{"formula": "zeta-V2O5", "sg": "C2/m, monoclinic", "xc": "HSE06 hybrid DFT", "calculated least direct gap [eV]": 3.21, "experiment": "V2O5 (Pmmn): smallest direct gap = 2.3 eV (powder, diffuse reflectance)"}
{"formula": "trigonal Cd2SeBr2", "sg": "P3m1, trigonal", "xc": "HSE06+D3", "calculated least direct gap [eV]": 1.43, "density [g/cm³]": 5.52}
{"formula": "orthorhombic AgRb3CsSb", "sg": "Cmcm, orthorhombic", "xc": "HSE06 hybrid DFT", "calculated least direct gap [eV]": 0.83}
{"formula": "cubic K16Si7O12", "sg": "P-43n, cubic", "xc": "HSE06 hybrid DFT", "calculated least direct gap [eV]": 3.55}